How well do first-principles methods describe C7H8AgN5O3 (P-1)?

Volume
- calculated, r2SCAN+rVV10: 9.27 Å³/atom
- lab: 10.00 Å³/atom (298 K, diffraction)